DFT results

[DFT-HSE06] Ga₄AlPSb₄ (No. 160): cell volume per atom = 27.3 A^3/atom
[DFT-HSE06] CaTiO₃ (No. 148): cell volume per atom = 12.1 A^3/atom [experiment: CaTiO3 (Pnma): volume = 11.17 Å³/atom (diffraction)]
[DFT-r2SCAN] TlAlS₂ (No. 15): mean distance between the thallium site and the 6 closest atoms = 3.192 Å
[DFT-r2SCAN] In₃Ga₃As₄Sb₂ (No. 156): lowest zone-center optical phonon frequency (negative if imaginary) = 27.37 cm⁻¹, κ_l,avg (300 K) = 10.11 W m⁻¹ K⁻¹, lattice thermal conductivity κ_⊥ (normal to c) at 300 K = 11.47 W m⁻¹ K⁻¹, directionally averaged lattice thermal conductivity at 300 K without isotope scattering = 10.18 W m⁻¹ K⁻¹
[LDA (VWN)] YScAuAg (No. 216): calculated E_gap = 0.00 eV
[PET-OMat-S (machine-learned potential)] Sr3Ca3Pt3Ag2Au (C2), +2.4% biaxial strain in the (100) plane: cell volume per atom = 27.8 A^3/atom
[HSE03] Mo2GaC MAX phase (P63/mmc): calculated E_gap = 0.00 eV [experiment: band gap = 0 eV (a metal, no gap)]
[DFT-r2SCAN] MnCrAl (No. 129): B_0 = 210 GPa
[DFT-PBEsol] Ac₂YTl₃Te₆ (No. 12), +2% biaxial strain in the (010) plane: strain energy per atom = 5.237 meV per atom, average of the two in-plane principal stresses (tension taken as positive) = 1.113 GPa
[DFT-PBEsol] MgCuP (P-62m): B_0 = 104 GPa
[PET-MAD-S 1.6+D3(BJ) (machine-learned potential)] In2Al2Te3S3 (Cm): cell volume per atom = 27.6 A^3/atom
[r2SCAN+D3(BJ)-ATM] Mg3CdSTe3 (R3m) (remark: doubtful): harmonic mean of the directional hole effective masses = 0.437 m₀
[DFT-HSE06] ZrGaAl₂ (No. 139), at 15 GPa: lowest zone-center optical phonon frequency (negative if imaginary) = 99.09 cm⁻¹
[optB88-vdW] In₂GaAlP₃Sb (No. 8), +2% biaxial strain in the (001) plane: cell volume per atom = 26.4 A^3/atom
[SevenNet-l3i5 (machine-learned potential)] Er₂SbO₂ (No. 139): lowest zone-center optical phonon frequency (negative if imaginary) = 54.59 cm⁻¹
[DFT (LDA)] Tl₂LiIrCl₆ (No. 87): harmonic mean of the directional hole effective masses = 1.530 m₀
[PET-OMat-S (machine-learned potential)] CdHgMn₂Te₄ (No. 156) (remark: not the ground state): lowest zone-center optical phonon frequency (negative if imaginary) = 22.00 cm⁻¹
[DFT-HSE06] SrAlInSnO₆ (No. 146): ΔE_f = -2.28 eV per atom
[r2SCAN+D3(BJ)] AuGaSeS (C2) (remark: doubtful): harmonic mean of the directional hole effective masses = 0.600 m₀
[optB88-vdW] HfZr₂TiO₈ (No. 111), -0.5% biaxial strain in the (100) plane: calculated E_gap = 3.41 eV
[DFT-r2SCAN] ordered MgS₀.₂₅Te₀.₇₅ (No. 8), +1% biaxial strain in the (001) plane: calculated minimum direct energy gap = 2.502 eV
[DFT-HSE06] B₃PAsSb (No. 8): calculated E_gap = 1.30 eV
[DFT (LDA)] Mg₄ZnS₄Se (No. 160): CBM effective mass = 0.20 m₀
[DFT-PBEsol] CdMgSSe (No. 160) (remark: without LO-TO splitting): highest Γ-point phonon frequency = 357 cm⁻¹